Relaxed structures from a DFT study of interstitial Au in GeSe2 (I-42d)

They can include metastable forms and reference structures, such as a clean host or a free molecule. Learned potentials proposed many of the starting structures, and made any amorphous part.

A periodic cell (AuGe16Se32, charge +3), relaxed in r2SCAN+rVV10:
49
Lattice="-11.5864 0 0 0 -11.5864 0 -5.7932 -5.7932 9.6418" pbc="T T T"
Ge -5.827 -0.101 0.151
Au -2.864 -2.854 0.884
Se -10.012 -10.171 1.171
Se -4.358 -10.198 1.241
Se -7.264 -7.253 1.237
Se -1.345 -7.259 1.172
Se -9.999 -4.355 1.181
Se -7.377 -1.542 1.204
Se -1.122 -1.151 1.403
Se -4.63 -4.543 1.49
Ge -11.48 -8.705 2.361
Ge -5.812 -8.744 2.428
Ge -11.335 -2.887 2.413
Ge -6.033 -2.877 2.604
Se -1.83 -4.083 2.964
Se -7.245 -10.211 3.616
Se -12.955 -10.119 3.559
Se -10.057 -7.284 3.605
Se -4.372 -7.286 3.621
Se -4.554 -12.965 3.693
Se -7.318 -4.442 3.798
Se -10.112 -13.136 3.881
Ge -14.375 -8.654 4.744
Ge -3.012 -14.39 4.767
Ge -8.674 -8.766 4.825
Ge -8.703 -14.618 5.083
Se -12.909 -7.059 5.77
Se -13.016 -13.055 5.893
Se -4.247 -10.065 5.979
Se -4.293 -4.357 5.98
Se -10.132 -10.168 6.066
Se -7.212 -7.351 6.058
Se -7.239 -13.104 6.174
Se -10.185 -4.496 6.241
Ge -14.469 -11.62 7.128
Ge -14.372 -5.796 7.123
Ge -8.677 -11.579 7.281
Ge -8.625 -5.946 7.304
Se -15.884 -7.263 8.246
Se -13.025 -10.176 8.333
Se -7.268 -15.961 8.437
Se -15.88 -13.052 8.384
Se -7.118 -10.136 8.405
Se -12.932 -16.039 8.457
Se -10.041 -13.042 8.549
Se -10.059 -7.455 8.663
Ge -17.17 -5.679 9.417
Ge -11.699 -11.699 9.516
Ge -17.276 -11.605 9.635

A periodic cell (AuGe16Se32, charge +1), relaxed in r2SCAN+rVV10:
49
Lattice="-11.5864 0 0 0 -11.5864 0 -5.7932 -5.7932 9.6418" pbc="T T T"
Ge -0.02 -11.582 0
Ge -11.57 -5.788 0.003
Ge -5.773 -5.8 0.003
Se -4.314 -10.162 1.166
Se -10.185 -10.115 1.183
Se -7.202 -7.271 1.177
Se -1.472 -7.206 1.17
Se -10.19 -4.271 1.188
Se -7.177 -1.511 1.181
Se -4.328 -4.502 1.44
Se -1.46 -1.308 1.429
Ge -5.781 -8.739 2.384
Ge -11.599 -8.64 2.388
Ge -11.611 -2.914 2.497
Ge -5.759 -2.877 2.489
Se -10.141 -13.041 3.635
Se -7.258 -10.176 3.553
Se -13.009 -10.084 3.619
Se -4.368 -7.291 3.617
Se -10.122 -7.211 3.562
Se -7.247 -4.337 3.608
Se -4.318 -13.026 3.69
Se -13.056 -4.354 3.687
Ge -8.681 -8.689 4.727
Ge -14.483 -8.688 4.831
Ge -8.687 -2.9 4.817
Ge -14.476 -14.479 4.91
Se -7.225 -7.257 5.941
Se -7.236 -13.041 5.999
Se -4.297 -10.177 6.023
Se -10.141 -10.103 5.955
Se -13.083 -7.226 6.049
Se -10.137 -4.349 6.003
Se -12.991 -13.05 6.078
Se -4.376 -4.331 6.069
Ge -8.699 -11.563 7.13
Ge -8.671 -5.818 7.132
Ge -14.427 -11.581 7.255
Ge -14.536 -5.798 7.261
Se -7.087 -10.144 8.21
Se -10.294 -7.242 8.196
Se -7.311 -15.989 8.449
Se -10.062 -12.974 8.443
Se -13.067 -15.956 8.46
Se -15.885 -13.007 8.47
Se -12.997 -10.119 8.472
Se -15.966 -7.263 8.473
Au -8.695 -8.683 9.617
Ge -11.588 -5.792 9.635

A periodic cell (AuGe32Se64, charge +1), relaxed in r2SCAN+rVV10:
97
Lattice="0 -11.5864 -9.6418 -11.5864 0 -9.6418 11.5864 0 -9.6418" pbc="T T T"
Se -1.429 -10.123 -25.292
Se -4.339 -10.129 -22.884
Se 1.452 -10.122 -22.897
Se -1.463 -7.237 -22.936
Ge -2.899 -11.572 -21.674
Ge 2.888 -11.578 -21.7
Se -1.295 -4.361 -20.708
Se -7.272 -10.15 -20.482
Se -1.44 -10.133 -20.487
Se 4.344 -10.14 -20.492
Se -4.277 -7.197 -20.461
Se 1.451 -7.239 -20.494
Ge -5.805 -11.581 -19.287
Ge 0.007 -11.574 -19.283
Ge 5.778 -11.576 -19.28
Ge 0.021 -5.803 -19.279
Ge 5.79 -5.804 -19.283
Se 7.243 -10.175 -18.071
Se -10.151 -10.146 -18.083
Se -4.359 -10.123 -18.1
Se 1.439 -10.113 -18.085
Se 4.358 -7.263 -18.08
Se -7.226 -7.229 -18.08
Se -1.445 -7.201 -18.067
Se 1.412 -4.282 -18.112
Se -4.353 -4.48 -17.866
Se -1.438 -1.306 -17.86
Ge -5.796 -8.696 -16.875
Ge 0.011 -8.666 -16.874
Ge 5.787 -8.715 -16.875
Ge -5.782 -2.867 -16.799
Ge -0.009 -2.925 -16.798
Se -7.256 -10.133 -15.689
Se -1.454 -10.109 -15.706
Se 4.341 -10.145 -15.663
Se 7.248 -7.27 -15.701
Se -10.125 -7.246 -15.685
Se 1.456 -7.238 -15.659
Se 4.339 -4.339 -15.679
Se -4.364 -7.257 -15.649
Se -1.469 -4.356 -15.617
Se -7.235 -4.324 -15.642
Se 1.443 -1.468 -15.638
Se -4.326 -1.436 -15.612
Ge -8.688 -8.688 -14.471
Ge -2.882 -8.678 -14.472
Ge 2.901 -8.692 -14.464
Ge 8.68 -8.7 -14.469
Ge 2.907 -2.905 -14.454
Ge -2.896 -2.896 -14.4
Se -4.326 -10.137 -13.292
Se 1.445 -10.132 -13.266
Se -7.243 -7.252 -13.26
Se 4.352 -7.245 -13.269
Se -10.12 -4.367 -13.281
Se 7.236 -4.324 -13.315
Se 4.329 -1.421 -13.283
Se -1.45 -7.246 -13.248
Se -4.339 -4.356 -13.228
Se 1.479 -4.335 -13.22
Se -7.269 -1.455 -13.223
Se -1.452 -1.435 -13.231
Ge -8.679 -5.801 -12.059
Ge 2.925 -5.8 -12.051
Ge 8.671 -5.782 -12.134
Ge 2.87 -11.581 -12.05
Ge -2.893 -5.809 -12.033
Se 7.091 -1.432 -11.07
Se 4.386 -4.341 -10.861
Se -10.182 -1.453 -10.863
Se -1.514 -10.181 -10.819
Se -4.355 -7.247 -10.848
Se 1.478 -7.231 -10.843
Se -7.256 -4.362 -10.832
Se -1.443 -4.365 -10.841
Se -4.352 -1.43 -10.844
Se 1.461 -1.431 -10.836
Ge 0.001 -11.578 -9.651
Ge 5.795 -5.799 -9.651
Au 8.695 -2.89 -9.667
Ge 0.016 -5.8 -9.645
Se -1.432 -7.254 -8.454
Se 4.385 -1.506 -8.469
Se -4.361 -4.349 -8.445
Se 1.455 -4.349 -8.445
Se -7.247 -1.44 -8.441
Se -1.429 -1.44 -8.442
Ge -5.808 -2.9 -7.253
Ge 0.016 -2.893 -7.253
Ge 0.004 -8.685 -7.232
Se -1.435 -4.341 -6.061
Se -4.358 -1.452 -6.059
Se 1.455 -1.454 -6.036
Ge -2.895 -2.895 -4.89
Ge 2.891 -2.887 -4.813
Se -1.438 -1.464 -3.677
Ge -2.874 -0.01 -2.494

A periodic cell (AuGe16Se32, charge +1), relaxed in HSE06:
49
Lattice="-11.5864 0 0 0 -11.5864 0 -5.7932 -5.7932 9.6418" pbc="T T T"
Ge -0.024 -11.583 0.001
Ge -11.579 -5.781 0.004
Ge -5.776 -5.795 0
Ge -5.796 -0.003 0
Se -4.325 -10.17 1.171
Se -10.19 -10.118 1.175
Se -7.191 -7.272 1.168
Se -1.458 -7.209 1.172
Se -10.197 -4.278 1.184
Se -7.169 -1.516 1.181
Se -4.343 -4.496 1.428
Se -1.447 -1.312 1.426
Ge -5.777 -8.734 2.375
Ge -11.602 -8.649 2.38
Ge -11.607 -2.912 2.487
Ge -5.763 -2.883 2.485
Se -10.137 -13.051 3.622
Se -13.011 -10.072 3.622
Se -7.256 -10.144 3.556
Se -4.365 -7.301 3.608
Se -10.122 -7.236 3.553
Se -7.249 -4.321 3.615
Se -4.317 -13.041 3.674
Se -13.048 -4.332 3.686
Ge -8.685 -8.687 4.74
Ge -14.486 -8.687 4.828
Ge -8.693 -2.897 4.814
Ge -14.482 -14.48 4.902
Se -7.253 -13.047 6.005
Se -4.284 -10.173 6.027
Se -10.124 -10.117 5.96
Se -7.238 -7.26 5.954
Se -13.094 -7.227 6.045
Se -10.12 -4.345 6.008
Se -13.017 -13.055 6.082
Se -4.356 -4.333 6.071
Ge -8.695 -11.568 7.142
Ge -8.673 -5.817 7.137
Ge -14.434 -11.579 7.261
Ge -14.529 -5.801 7.262
Se -7.092 -10.152 8.211
Se -10.287 -7.222 8.207
Se -7.309 -15.997 8.447
Se -13.064 -15.97 8.465
Se -15.888 -12.989 8.484
Se -10.063 -12.963 8.453
Se -12.995 -10.13 8.464
Se -15.965 -7.244 8.473
Au -8.693 -8.682 9.618

A periodic cell (AuGe16Se32, net moment 1 μB), relaxed in HSE06:
49
Lattice="-11.5864 0 0 0 -11.5864 0 -5.7932 -5.7932 9.6418" pbc="T T T"
Ge -11.579 -5.779 0.015
Ge -5.787 -5.787 -0.001
Se -4.354 -10.244 1.069
Se -7.205 -7.299 1.126
Se -1.427 -7.186 1.238
Se -10.174 -4.262 1.154
Se -10.118 -10.137 1.3
Se -7.251 -1.485 1.318
Se -4.388 -4.476 1.435
Se -1.407 -1.272 1.355
Ge -5.773 -8.786 2.296
Ge -11.56 -8.643 2.421
Ge -11.588 -2.877 2.443
Ge -5.808 -2.888 2.527
Se -7.255 -10.152 3.51
Se -4.363 -7.348 3.525
Se -10.121 -13.064 3.631
Se -13.003 -10.08 3.621
Se -10.116 -7.227 3.622
Se -13.04 -4.303 3.622
Se -4.324 -13.033 3.667
Se -7.243 -4.343 3.689
Ge -8.611 -8.655 4.766
Ge -2.92 -8.707 4.8
Ge -14.465 -14.471 4.868
Ge -8.734 -2.942 4.875
Se -10.083 -10.118 5.929
Se -7.263 -13.052 6.001
Se -4.303 -10.167 6.034
Se -13.119 -7.206 5.965
Se -7.223 -7.24 5.978
Se -4.343 -4.324 6.021
Se -13.018 -13.052 6.079
Se -10.114 -4.371 6.079
Ge -8.684 -11.562 7.146
Ge -14.539 -5.802 7.229
Ge -14.45 -11.586 7.265
Ge -8.659 -5.832 7.377
Se -10.543 -7.442 8.177
Se -7.115 -10.143 8.257
Se -7.046 -15.775 8.372
Se -12.979 -10.12 8.428
Se -13.072 -16.017 8.46
Se -15.938 -13.005 8.452
Se -10.062 -12.947 8.458
Se -15.96 -7.203 8.486
Ge -17.353 -17.246 9.62
Au -8.748 -8.567 9.59
Ge -11.649 -5.928 9.614

A periodic cell (AuGe16Se32, charge +3), relaxed in HSE06:
49
Lattice="-11.5864 0 0 0 -11.5864 0 -5.7932 -5.7932 9.6418" pbc="T T T"
Ge -5.826 -0.097 0.153
Au -2.884 -2.814 0.913
Se -10.053 -10.193 1.194
Se -4.376 -10.203 1.249
Se -1.335 -7.265 1.165
Se -7.224 -7.237 1.23
Se -10.033 -4.369 1.181
Se -7.365 -1.532 1.209
Se -1.114 -1.156 1.405
Se -4.641 -4.505 1.49
Ge -11.491 -8.702 2.371
Ge -5.799 -8.725 2.431
Ge -11.341 -2.89 2.405
Ge -6.041 -2.861 2.614
Se -1.856 -4.037 2.934
Se -7.228 -10.186 3.609
Se -12.951 -10.108 3.574
Se -10.051 -7.29 3.591
Se -4.342 -7.296 3.611
Se -4.562 -12.966 3.703
Se -7.313 -4.431 3.793
Se -10.12 -13.154 3.876
Ge -3.028 -14.383 4.779
Ge -8.673 -8.762 4.807
Ge -14.386 -8.667 4.757
Ge -8.71 -14.626 5.073
Se -12.937 -7.111 5.826
Se -13.036 -13.071 5.909
Se -10.11 -10.174 6.041
Se -4.239 -10.092 5.979
Se -4.276 -4.386 5.96
Se -7.234 -7.359 6.066
Se -7.263 -13.119 6.163
Se -10.175 -4.512 6.225
Ge -14.457 -11.612 7.141
Ge -14.373 -5.804 7.14
Ge -8.668 -11.575 7.264
Ge -8.623 -5.942 7.304
Se -12.993 -10.179 8.319
Se -15.897 -7.246 8.257
Se -12.917 -16.053 8.444
Se -7.275 -15.962 8.432
Se -15.851 -13.042 8.4
Se -7.114 -10.159 8.393
Se -10.021 -13.026 8.543
Se -10.043 -7.44 8.677
Ge -17.19 -5.67 9.41
Ge -11.672 -11.692 9.505
Ge -17.284 -11.621 9.618

A periodic cell (AuGe16Se32, charge +3), relaxed in DD-RSH-CAM with forces of up to 0.11 eV/Å left:
49
Lattice="-11.5864 0 0 0 -11.5864 0 -5.7932 -5.7932 9.6418" pbc="T T T"
Ge -5.829 -0.097 0.151
Au -2.884 -2.817 0.915
Se -10.061 -10.199 1.19
Se -1.333 -7.258 1.167
Se -7.219 -7.238 1.233
Se -10.034 -4.372 1.178
Se -7.36 -1.538 1.21
Se -4.379 -10.21 1.253
Se -1.118 -1.169 1.412
Se -4.631 -4.501 1.49
Ge -11.496 -8.706 2.369
Ge -5.799 -8.728 2.433
Ge -11.344 -2.897 2.407
Ge -6.033 -2.865 2.611
Se -1.852 -4.035 2.951
Se -7.232 -10.181 3.613
Se -12.956 -10.11 3.572
Se -10.049 -7.299 3.583
Se -4.343 -7.292 3.602
Se -4.553 -12.964 3.686
Se -7.311 -4.422 3.796
Se -10.124 -13.151 3.868
Ge -14.389 -8.665 4.749
Ge -3.03 -14.383 4.779
Ge -8.673 -8.76 4.816
Ge -8.715 -14.621 5.07
Se -12.938 -7.107 5.815
Se -13.035 -13.068 5.9
Se -4.233 -10.091 5.977
Se -4.276 -4.385 5.962
Se -10.106 -10.173 6.052
Se -7.226 -7.363 6.072
Se -7.263 -13.127 6.165
Se -10.167 -4.51 6.23
Ge -14.453 -11.611 7.137
Ge -14.374 -5.806 7.136
Ge -8.667 -11.582 7.265
Ge -8.62 -5.946 7.303
Se -12.991 -10.184 8.325
Se -15.895 -7.24 8.263
Se -12.92 -16.056 8.439
Se -7.28 -15.961 8.431
Se -15.852 -13.029 8.4
Se -7.124 -10.154 8.393
Se -10.021 -13.025 8.546
Se -10.045 -7.425 8.677
Ge -17.206 -5.679 9.413
Ge -11.664 -11.687 9.515
Ge -17.29 -11.614 9.615

A periodic cell (AuGe16Se32, charge +1), relaxed in DD-RSH-CAM:
49
Lattice="-11.5864 0 0 0 -11.5864 0 -5.7932 -5.7932 9.6418" pbc="T T T"
Ge -0.023 -11.576 0.006
Se -4.331 -10.171 1.166
Se -10.188 -10.113 1.175
Se -7.189 -7.277 1.164
Se -1.448 -7.205 1.164
Se -10.201 -4.279 1.188
Se -7.161 -1.516 1.185
Se -4.363 -4.503 1.435
Se -1.433 -1.305 1.434
Ge -11.605 -8.651 2.377
Ge -5.776 -8.733 2.372
Ge -11.605 -2.911 2.491
Ge -5.765 -2.884 2.494
Se -10.122 -7.246 3.548
Se -10.137 -13.05 3.622
Se -13.01 -10.07 3.623
Se -7.257 -10.133 3.556
Se -4.367 -7.307 3.61
Se -7.25 -4.323 3.616
Se -4.317 -13.037 3.672
Se -13.047 -4.332 3.682
Ge -8.685 -8.684 4.743
Ge -2.899 -8.688 4.826
Ge -8.693 -2.897 4.808
Ge -14.482 -14.481 4.893
Se -7.266 -13.048 6.006
Se -4.274 -10.174 6.026
Se -10.118 -10.117 5.962
Se -7.236 -7.26 5.954
Se -13.103 -7.229 6.046
Se -10.112 -4.343 6.005
Se -13.034 -13.056 6.084
Se -4.345 -4.332 6.073
Ge -8.697 -11.568 7.146
Ge -8.672 -5.817 7.133
Ge -14.435 -11.577 7.27
Ge -14.528 -5.801 7.266
Se -7.083 -10.163 8.203
Se -10.295 -7.207 8.201
Se -7.31 -16.002 8.445
Se -13.068 -15.966 8.465
Se -15.882 -12.996 8.485
Se -10.063 -12.968 8.451
Se -12.993 -10.131 8.471
Se -15.967 -7.235 8.48
Ge -17.364 -11.575 9.639
Ge -11.569 -11.595 9.639
Au -8.695 -8.681 9.618
Ge -11.596 -5.793 9.638

A periodic cell (AuGe16Se32, net moment 1 μB), relaxed in DD-RSH-CAM:
49
Lattice="-11.5864 0 0 0 -11.5864 0 -5.7932 -5.7932 9.6418" pbc="T T T"
Ge -11.569 -5.785 0.011
Se -4.367 -10.246 1.069
Se -7.194 -7.302 1.12
Se -1.418 -7.185 1.237
Se -10.184 -4.263 1.159
Se -10.122 -10.13 1.304
Se -7.254 -1.483 1.319
Se -4.408 -4.483 1.441
Se -1.388 -1.262 1.354
Ge -5.775 -8.788 2.301
Ge -11.559 -8.64 2.427
Ge -11.583 -2.869 2.447
Ge -5.817 -2.89 2.527
Se -7.254 -10.152 3.516
Se -4.365 -7.35 3.525
Se -10.115 -13.065 3.64
Se -13.001 -10.081 3.619
Se -10.117 -7.224 3.626
Se -13.036 -4.301 3.614
Se -4.326 -13.044 3.662
Se -7.241 -4.346 3.692
Ge -8.611 -8.651 4.763
Ge -2.919 -8.708 4.792
Ge -14.461 -14.473 4.861
Ge -8.731 -2.947 4.875
Se -10.071 -10.119 5.929
Se -7.274 -13.052 6.005
Se -4.296 -10.164 6.03
Se -13.131 -7.205 5.962
Se -7.238 -7.234 5.989
Se -4.335 -4.323 6.018
Se -13.03 -13.052 6.082
Se -10.109 -4.374 6.081
Ge -8.685 -11.564 7.155
Ge -14.538 -5.799 7.231
Ge -14.451 -11.583 7.266
Ge -8.661 -5.822 7.387
Se -10.557 -7.427 8.163
Se -7.106 -10.159 8.257
Se -7.03 -15.772 8.366
Se -15.931 -13.01 8.448
Se -12.979 -10.12 8.426
Se -13.076 -16.016 8.463
Se -10.062 -12.954 8.46
Se -15.956 -7.203 8.484
Ge -17.343 -17.243 9.616
Ge -11.58 -11.582 9.633
Au -8.754 -8.564 9.59
Ge -11.657 -5.93 9.611
